Experimentally, ZrGeO4 (I41/a) has a volume of 10.41 Å³/atom (diffraction). With r2SCAN, we obtain for ZrGeO₄ (C2/m) an average volume per atom of 13 Å³ per atom. When unstrained ZnGeP2 (I-42d) is measured, the volume is 20.05 Å³/atom (diffraction). With PET-OMat-S (machine-learned potential), we obtain for chalcopyrite ZnGeP₂ (I4̄2d) ((110) biaxial strain, ε = -1%) an average volume per atom of 20 Å³ per atom. With revTPSS, we obtain for Ge₂TeS₃ (C2) (uniaxial strain ε = -1% along [010]) an average volume per atom of 25 Å³ per atom. Calculations on In3AlP3As (P3m1) (-1.5% biaxial strain in the (0001) plane) with GFN1-xTB (tight binding) yield an average volume per atom of 25 Å³ per atom. Calculations on Co₁₀Cu₂MoW₃ (P4/mmm) (external pressure of 2.5 GPa) with MACE-MPA-0 (machine-learned potential) yield an average volume per atom of 12 Å³ per atom. With PBEsol, we obtain for Ga₈CuMnRh₆ (I4/mmm) an average volume per atom of 13 Å³ per atom. With PBEsol, we obtain for CTi2 (P-3m1) an average volume per atom of 13 Å³ per atom. Calculations on SrGeCl₆ (R3̄m) with r2SCAN yield an average volume per atom of 28 Å³ per atom.